Within r²SCAN, ordered Zr0.5Ti0.5Co2 in F-43m, #216 is found to have a DOS at the Fermi level of 0.62 per eV per atom.
Within r²SCAN, LaSc2Ir2 in I4/mmm, #139 is found to have a density of states at the Fermi level with spin-orbit coupling of 0.64 per eV per atom and a cohesive energy with SOC of 5.80 eV per atom.
Within r²SCAN, SrMn5P3 in Cmcm is found to have a volume of 16.0 A^3/atom.
KAg2ZnF5 in Immm, #71 was studied in r²SCAN, where its calculated min. direct gap equals 2.02 eV.
Na5Cu3HAs4O16 in P-1, #2 was studied in r2SCAN+U, where its occupation n_3d per Cu atom equals 9.2, its VBM-referenced center of mass of the occupied Cu 3d partial DOS equals -3.12 eV, its occupation n_1s per H atom equals 0.4, its VBM-referenced center of mass of the occupied H 1s partial DOS equals -7.21 eV, its occupation n_4s per As atom equals 0.5 and its VBM-referenced center of mass of the occupied As 4s partial DOS equals -8.58 eV.
bilayer calcium ruthenate in P2/c, #13 was studied in r²SCAN, where its net magnetic moment μ equals 0.33 μB per atom.
Ba(SeH)F in Amm2, #38 was studied in r²SCAN, where its density of states effective mass for electrons equals 0.49 m0, its effective density of states for electrons at T = 300 K equals 8.6e+18 cm^-3, its energy separation to the next conduction band equals 1.08 eV, its valence-band hole effective mass equals 0.89 m0, its effective hole mass for density of states calculations equals 1.2 m0 and its 300 K effective density of valence-band states N_V equals 3.4e+19 cm^-3.
Zr2CuIn3 in Cm, #8 was studied in r²SCAN, where its interband part of Im ε(ω) at a photon energy of 0.5 eV equals 52, its interband part of Im ε(ω) at a photon energy of 0.75 eV equals 36, its interband part of Im ε(ω) at a photon energy of 1 eV equals 30, its interband part of Im ε(ω) at a photon energy of 1.25 eV equals 26, its interband part of Im ε(ω) at a photon energy of 1.5 eV equals 21 and its interband part of Im ε(ω) at a photon energy of 2 eV equals 17.
Within r²SCAN, Ba2Mg4InSi3 in P-4m2 is found to have a L* value of 72, an a* value of -3, a color parameter b* of -6 and a CIE 1976 a,b chroma of 7.
Ba2GdCu5S6 in C2/m, #12 was studied in r²SCAN, where its net magnetic moment μ equals 0.00 μB per atom.
La2Ni3ZnSi4 in P-4m2 was studied in r²SCAN, where its G equals 72.4 GPa, its elastic modulus equals 182 GPa, its Poisson's ratio equals 0.25, its crystallographic density D_x equals 6.34 g/cm³, its bulk modulus of elasticity equals 123 GPa and its universal elastic anisotropy (A_U) equals 0.38.
Y2NiGa in P21/m, #11 was studied in r²SCAN, where its 450 nm reflectance equals 49 %, its 550 nm reflectance equals 51 %, its 633 nm reflectance equals 54 % and its 650 nm reflectance equals 55 %.
Within r²SCAN, Ca4GeAs in P4/mmm, #123 is found to have a 450 nm reflectance of 31 %, a 550 nm reflectance of 30 %, a 633 nm reflectance of 27 % and a 650 nm reflectance of 27 %.
Within r²SCAN, Y4Zr3O12 in P-1, #2 is found to have a single-crystal elastic constant C24 of 8.6 GPa, a single-crystal elastic constant C25 of -9.1 GPa, a single-crystal elastic constant C26 of -0.7 GPa, a single-crystal elastic constant C34 of 2.7 GPa, a single-crystal elastic constant C35 of 19.9 GPa and a single-crystal elastic constant C36 of -14.0 GPa.
Within r²SCAN, Ac2CuAlO6 in P4/mmm, #123 is found to have a splitting between the top valence band and the next same-spin band of 0.23 eV.
Within r²SCAN, YSc2Pd4In in R-3m, #166 is found to have a first-neighbor distance r(Sc–Pd) of 2.79 Å, a first-neighbor distance r(Pd–In) of 2.83 Å and a first-neighbor distance r(Y–Pd) of 2.86 Å.
LiAgIn2Se4 in I-4, #82 was studied in r2SCAN+rVV10, where its energy above the ground-state hull equals 0.0 meV/atom, its atomisation energy per atom equals 3.37 eV per atom and its crystallographic density D_x equals 5.13 g/cm³.
Within r2SCAN+rVV10, Rb3Ac2ScTe6 in C2/m is found to have an occupation n_4p per Rb atom of 6.0, a VBM-referenced center of mass of the occupied Rb 4p partial DOS of -10.90 eV, an occupation n_3d per Sc atom of 1.6, a VBM-referenced center of mass of the occupied Sc 3d partial DOS of -1.46 eV, an occupation n_6d per Ac atom of 1.9 and an occupation n_5f per Ac atom of 0.4.
Ca3CuAg in P21/m was studied in r²SCAN, where its 450 nm reflectance equals 60 %, its 550 nm reflectance equals 72 %, its 633 nm reflectance equals 75 % and its 650 nm reflectance equals 75 %.
Within r2SCAN shifted to the HSE06 gap, SrCuSeF in P4/nmm, #129 is found to have an ordinary refractive index at 589 nm of 2.51 and a refractive index n_c at 589 nm of 2.31.
Within r2SCAN+rVV10, C18H16FeNO3Re in P-1, #2 is found to have a calculated spin-orbit-corrected direct band-gap energy of 1.40 eV.
Within r2SCAN+rVV10, ZnMoTeO6 in P21212, #18 is found to have a volume of 12.9 A^3/atom. Experimentally, ZnMoTeO6 (P21212) has a volume of 13.16 Å³/atom (293 K, diffraction).
Within r²SCAN, Ti2CoSi2 in C2/m, #12 is found to have a G of 99.7 GPa, an elastic modulus of 249 GPa, a Poisson's ratio of 0.25, a crystallographic density D_x of 5.08 g/cm³, a bulk modulus of elasticity of 167 GPa and a universal elastic anisotropy (A_U) of 0.28.
Within r2SCAN+U, Sr2CoPtO6 in P21/c, #14 is found to have a calculated E_gap of 0.00 eV.
Within r2SCAN+rVV10 shifted to the HSE06 gap, GdPSe2S2 in P-1 is found to have a calculated excess of the optical onset over the energy gap of 0.40 eV, a photon energy hν at the 10 per micron onset of direct absorption of 3.44 eV, an α_direct at λ = 589 nm of 0.00 per μm and a η_max of an ideal 0.5 μm thick solar cell (direct transitions only) of 4.7 %.
Cs2LiNiBr6 in P-3m1, #164 was studied in HSE, where its maximum absolute site-projected moment within Ni spheres equals 1.43 μB.
SrPtSeO6 in P312, #149 was studied in r²SCAN, where its electron effective mass m* equals 2.10 m0.
Within r2SCAN shifted to the HSE06 gap, SrYNpO6 in P-31c, #163 is found to have an ordinary refractive index at 589 nm of 2.10 and a refractive index n_c at 589 nm of 1.94.
Tl4S3 in P21/c, #14 was studied in r2SCAN+rVV10, where its first-neighbor distance r(Tl–S) equals 2.51 Å.
Within r²SCAN, Ta6GaSb in Pm-3 (remark: metallic, and in good metals electrons carry most of the heat) is found to have a K/μ of 3.61, a longitudinal sound velocity of 4.24 km s⁻¹, a transverse speed of sound of 1.91 km s⁻¹, an average sound velocity of 2.15 km s⁻¹, a T_Debye of 245 K and a κ_min of 0.66 W/m·K.
Within r2SCAN+rVV10, In3Se2 in Fdd2, #43 is found to have a G of 14.1 GPa, an elastic modulus of 37.9 GPa, a Poisson's ratio of 0.35, a crystallographic density D_x of 6.55 g/cm³, a bulk modulus of elasticity of 40.4 GPa and a universal elastic anisotropy (A_U) of 2.3.
PrFeSi in P4/nmm was studied in r²SCAN, where its unscreened Drude plasma energy equals 2.09 eV, its lowest-energy plasmon equals 15.04 eV, its solar absorptivity of the opaque material equals 49 %, its luminous transmittance T_lum for a 10 nm thin film equals 34 % and its mean ε2 over 800–2500 nm (interband only, no Drude term) equals 32.